Computed values

1. LaYAl2O6 (space group I-42m): DFT (PBEsol) electron effective mass m* 0.63 mₑ
2. SnHfCd₂O₆ (space group C2/m, #12): r2SCAN meta-GGA electron effective mass m* 0.28 mₑ
3. La2TlCoO6 (space group P21/c): PBE+U largest atomic spin magnetic moment 3.040 μB
4. MoWTa₂Si₈ (space group Cmm2, #35): r2SCAN meta-GGA atomic volume 14.0 Å³ per atom
5. Al₆InPAs₆ (space group Imm2, #44): PET-MAD-S 1.6 (machine-learned potential) lowest optical-branch frequency at the BZ center (negative for an imaginary mode) 48.84 1/cm
6. KSn2Cl5 (space group I4/mcm), at 1 GPa: DFT (PBE) (V − V0)/V0 -7.021 %
7. Nb₂ZrN₃ (space group P-3m1, #164): DFT (PBEsol) density of electronic states g(E) within roughly 0.2 eV on either side of the Fermi level 0.419 states/eV per atom
8. PtCo₄Mn₅ (space group P4/mmm, #123): DFT (PBEsol) atomic volume 11.8 Å³ per atom
9. half-Heusler NiScSb: HSE06 hybrid DFT calculated band gap 0.42 eV [measured: band gap 0.38 eV (Arrhenius fit of resistivity)]
10. Al₃NPAs (space group Imm2, #44): DFT (PBEsol) polycrystalline shear wave velocity 3.916 km/s, Debye temperature ΘD from the average sound velocity 505.3 K
11. Ti₂CN (space group R-3m, #166), (0001) plane strained biaxially by +2%: DFT (PBEsol) a 3.062 angstrom, unit-cell parameter c 14.57 angstrom, mass density 5.125 g/cm^3, average nearest-neighbor distance ⟨dNN⟩ 2.143 angstrom, shortest Ti–X distance (X in the first shell) 2.142 angstrom, distance from titanium to the furthest atom in its first coordination sphere 2.148 angstrom
12. Sb₂O₄Se (space group C2/m, #12), at 6 GPa: MACE-MPA-0 (machine-learned potential) atomic volume 21.3 Å³ per atom
13. In₃TlP₄ (space group P3m1, #156): DFT (PBEsol) atomic volume 25.8 Å³ per atom
14. NbSiC₂ (space group P3m1, #156): DFT (PBE) atomic volume 12.4 Å³ per atom
15. GaIn₄N₅ (space group R-3m, #166): DFT (PBE) mass density 8.016 g/cm^3, average nearest-neighbor distance ⟨dNN⟩ 2.301 angstrom, a 3.272 angstrom, unit-cell parameter c 40.16 angstrom, mean bond length between the In site and its 6 nearest neighbours 2.340 angstrom
16. MoSSe (space group P-3m1, #164): PET-OMAD-S+D3(BJ) (machine-learned potential) atomic volume 17.5 Å³ per atom